Within r²SCAN+rVV10, Cr2CuAs2 (P-6m2) is found to have a maximum local moment m_max of 3.49 Bohr magnetons, a saturation magnetisation μ_0M_s of 1.00 T, a Fermi-level spin polarization magnitude of 97 % and a min(E_non-FM) − EFM of 67 meV per magnetic atom.

FeGaRh2O6 (P-6m2) was studied in r²SCAN+U, where its modulus of rigidity (G) equals 91 GPa and its Young's modulus of elasticity equals 239 GPa.

Measurements on FeSn (P6/mmm) find a volume of 18.15 Å³/atom (diffraction). Within r2SCAN, kagome FeSn (P6/mmm) is found to have a cell volume per atom of 18.4 Å³ per atom.

Within r2SCAN, Ga2Ge3N4 (P1) is found to have a density of 5.50 g/cm3 and an energy above the convex hull of competing phases of 62 meV per atom.

Experiment gives AlPO4 (phase not stated) a formation enthalpy of -1733 kJ/mol (298 K). AlPO4 (P21) was studied in r2SCAN, where its ΔHf equals -2.85 eV atom⁻¹.

Hf2ZrNi9 (R-3m) was studied in r2SCAN, where its cell volume per atom equals 12.7 Å³ per atom.

Sc2GaTiO6 (R-3) was studied in r²SCAN+U, where its magnetic moment equals 0.00 μB/atom.

Within PBEsol+DMFT at 600 K with a fixed double counting, paramagnetic, Ti2MnAl (F-43m) (double counting: fixed, bands: pbesol, kelvin: 600) is found to have a DMFT spectral gap in the paramagnetic state of 0.0 eV, a largest long-lived local moment along one axis in paramagnetic DMFT of 1.14 Bohr magnetons and a highest DMFT-calculated instantaneous local moment along the quantization axis of 2.49 Bohr magnetons.

Ta2MoN5 (C2) (without spin polarization) was studied in r2SCAN, where its ΔHf equals -0.94 eV atom⁻¹.

Within r²SCAN+DMFT at 600 K with a fixed double counting, paramagnetic, NiPd2Zn (Fm-3m) (double counting: fixed, bands: r2scan, kelvin: 600) is found to have a DMFT spectral gap in the paramagnetic state of 0.0 eV, a largest long-lived local moment along one axis in paramagnetic DMFT of 0.49 Bohr magnetons and a highest DMFT-calculated instantaneous local moment along the quantization axis of 0.98 Bohr magnetons.

Ho3CrO6 (R-3) was studied in r²SCAN+U, where its density equals 8.09 g/cm3 and its energy above the convex hull of competing phases equals 26 meV per atom.

CoMnSe3 (Pmn21) was studied in r²SCAN+rVV10, where its cell volume per atom equals 18.6 Å³ per atom.

When TaN (P6/mmm) is measured, the volume is 11.28 Å³/atom (diffraction). Within r2SCAN, TaN (P3m1) is found to have a cell volume per atom of 10.7 Å³ per atom.

The (11-20) face of HfTi3 (R-3m) was studied in r2SCAN, where its E_surf equals 1.83 J/m².

Li4Ba2Fe2Al2As5P (Pmm2) was studied in r2SCAN, where its ΔHf equals -0.85 eV atom⁻¹.

Within r²SCAN+U, NiGaF5 (Immm) is found to have a maximum local moment m_max of 1.74 Bohr magnetons, a saturation magnetisation μ_0M_s of 0.00 T and a min(E_non-FM) − EFM of -6 meV per magnetic atom.